Crystal & Symmetry & lab value & Method & Remark & Atomic volume [Å³ per atom] \\
\hline
V$_{5}$Cu & Cmmm, No. 65 & - & GGA-PBEsol & - & 12.7 \\
HfSn$_{2}$S$_{5}$Se & Cm, No. 8 & - & r2SCAN+D3(BJ) & - & 23.5 \\
CuWO$_{4}$ & P2$_{1}$/c, No. 14 & CuWO4 (P-1): volume = 11.10 Å³/atom (diffraction) & MACE-MPA-0 (machine-learned potential) & not the ground state & 11.5 \\
Sr$_{2}$CuO$_{2}$BrI & I4mm, No. 107 & - & SevenNet-0 (machine-learned potential) & doubtful: it relaxed to a cell whose proportions differ from the given one's by over 8% & 24.5 \\
SrNi$_{2}$ZnF$_{8}$ & Cmmm, No. 65 & - & HSE & - & 13.2 \\
Sn$_{3}$S$_{3}$Se$_{2}$Te & Cm, No. 8 & - & r2SCAN+D3(BJ) & - & 25.8 \\
As$_{9}$SeS$_{5}$ & Cm, No. 8 & - & rev-vdW-DF2 & - & 20.8 \\
ScAl$_{2}$Si & I-4m2, No. 119 & - & r2SCAN+D3(BJ) & - & 16.1 \\
BaSrSnS$_{4}$ & P2$_{1}$/m, No. 11 & - & HSE & - & 28.9 \\
ZnSnO$_{3}$ & Pnc2, No. 30 & - & rigid-ion Morse (force field) & - & 10.9 \\
IrPt3 & Pm-3m & - & r2SCAN+D3(BJ) & - & 14.8 \\
Pd2Te2SeS & P3m1 & - & rVV10 & - & 22.5 \\
SnSi$_{7}$GeC & Cm, No. 8 & - & GGA-PBEsol & - & 19.0 \\
In$_{5}$AlAs$_{4}$P$_{2}$ & P1, No. 1 & - & PET-OMAD-S (machine-learned potential) & - & 26.3 \\
SrNiGe$_{2}$ & Cmmm, No. 65 & - & MACE-MPA-0 (machine-learned potential) & - & 20.4 \\
Zn$_{2}$WMoN$_{4}$ & P-6m2, No. 187 & - & PET-OMat-S (machine-learned potential) & - & 10.1 \\
C40 VSi2 & P6422 & volume = 12.82 Å³/atom (diffraction) & r²SCAN & - & 12.5 \\
SrCu$_{2}$Sn & R-3m, No. 166 & - & PET-MAD-S 1.6 (machine-learned potential) & - & 22.9 \\
AgGe$_{2}$As$_{3}$ & Cc, No. 9 & - & r²SCAN & - & 23.9 \\
Cd3Se2Te & Fdd2 & - & bond-order (force field) & - & 29.6 \\
La$_{3}$Pd$_{2}$Ge$_{4}$ & C2/m, No. 12 & - & GGA-PBEsol & - & 22.4 \\
TiSn$_{2}$TaSe$_{8}$ & P2/m, No. 10 & - & rev-vdW-DF2 & - & 24.6 \\
Au$_{5}$Ga$_{2}$Pb$_{2}$ & C2/m, No. 12 & - & r²SCAN & - & 21.4 \\
Al$_{2}$SiTe & I-42d, No. 122 & - & WC & - & 26.2 \\